DFT results

Q: What does GLLB-SC give for a (112̄0)-oriented rhombohedral GeTe surface (22.9 Å film)?
A: The theoretical minimum direct band gap is 0.721 eV.

Task: estimate the HSE06@PBE result for a (010)-oriented SnGeO₄ surface [P2₁/c, No. 14] (7.4 Å film).
Answer: theoretical minimum direct band gap 2.579 eV

Task: estimate the HSE06 result for a thin film exposing the (101) face of GeO₂ (about 7 Å thick, with S for the outermost O).
Answer: theoretical minimum direct band gap 2.070 eV

Q: What does HSE06@PBE give for a (001)-oriented rutile ZnF₂ surface [P4₂/mnm, No. 136] (4.8 Å film)?
A: The theoretical minimum direct band gap is 6.313 eV.
As measured, bulk ZnF2 (P42/mnm) has a band gap of 7.0 eV.

Q: What does HSE06@PBE give for a (010)-oriented GeSiN₂O surface [Cc, No. 9] (8.4 Å film)?
A: The theoretical minimum direct band gap is 3.781 eV.

Q: What does vdW-DF-cx give for Sn₂PtS₂Se₄ [Cm, No. 8]?
A: The theoretical minimum direct band gap is 0.868 eV.

Q: What does r²SCAN+D3(BJ) give for In₂GaAlAs₃P [Cm, No. 8]?
A: The theoretical minimum direct band gap is 0.990 eV.

Task: estimate the HSE06@PBE result for the (010) surface of GaAlAs2 [Cm] (6.0 Å film).
Answer: theoretical minimum direct band gap 1.567 eV

Task: estimate the HSE06@PBE result for a (100)-oriented Na₅Cl₃I₂ surface [C2/m, No. 12] (6.1 Å film).
Answer: theoretical minimum direct band gap 4.043 eV

Task: estimate the HSE06@PBE result for the (11-20) surface of wurtzite AlN [P63mc] (4.7 Å film).
Answer: theoretical minimum direct band gap 3.241 eV
Experiment gives bulk AlN (wurtzite, P63mc) a band gap of 6.2 eV (298 K).

Q: What does PBE give for a (112̄0)-oriented Pb₂SeTe surface [R3̄m, No. 166] (8.9 Å film)?
A: The theoretical minimum direct band gap is 0.966 eV.
Measurements on bulk PbSe0.5Te0.5 (alloy, Fm-3m) find a band gap of 0.3 eV (300 K, optical gap).

Task: estimate the HSE06@PBE result for a two-dimensional crystal of WMoTe₄ [C2/m, No. 12] (2 layers).
Answer: theoretical minimum direct band gap 1.492 eV

Task: estimate the PBEsol result for the (101) surface of Bi2O2S [I4/mmm] (11.1 Å film).
Answer: theoretical minimum direct band gap 1.678 eV

Task: estimate the HSE06@PBE result for a (100)-oriented tetragonal CsHF₂ surface (12.2 Å film).
Answer: theoretical minimum direct band gap 8.423 eV

Q: What does PBE give for SiO₂ [Cc, No. 9]?
A: The theoretical minimum direct band gap is 5.603 eV.
As measured, SiO2 (P42/mnm) has an optical gap of 8.75 eV (single crystal, 290 K, optical absorption threshold).

Q: What does LDA give for InGaSe₂ [Cm, No. 8]?
A: The theoretical minimum direct band gap is 0.296 eV.

Task: estimate the HSE06 result for a (001)-oriented rocksalt CdS surface (5.4 Å film).
Answer: theoretical minimum direct band gap 2.973 eV
Experimentally, bulk CdS (P63mc) has a band gap of 2.4 eV (295 K).

Q: What does HSE06@PBE give for MgZnF₄ [Cmmm, No. 65]?
A: The theoretical minimum direct band gap is 7.372 eV.

Q: What does HSE06@PBE give for a (001)-oriented scheelite SrWO₄ surface [I4₁/a, No. 88] (5.9 Å film)?
A: The theoretical minimum direct band gap is 6.343 eV.

Q: What does HSE06@PBE give for the (010) surface of Na3Ag2F5 [Immm] (9.7 Å film)?
A: The theoretical minimum direct band gap is 3.408 eV.

Q: What does LDA give for a (112̄0)-oriented MgZnO₂ surface [P3m1, No. 156] (4.9 Å film)?
A: The theoretical minimum direct band gap is 2.025 eV.
Measurements on MgZnO2 (alloy, P63mc) find a band gap of 4.5 eV (film).

Q: What does r2SCAN give for ScCuTe₂ [P3m1, No. 156]?
A: The theoretical minimum direct band gap is 0.945 eV.

Task: estimate the HSE06@PBE result for the (11-20) surface of Ca2NI [R-3m] (7.5 Å film).
Answer: theoretical minimum direct band gap 2.302 eV

Task: estimate the HSE06 result for InAlP₂ [P3m1, No. 156].
Answer: theoretical minimum direct band gap 2.490 eV
Measurements on Al0.5In0.5P (alloy, F-43m) find a smallest direct gap of 2.61 eV (film, 6e+17 carriers per cm³, p-type cladding layer in laser structure, photoreflectance).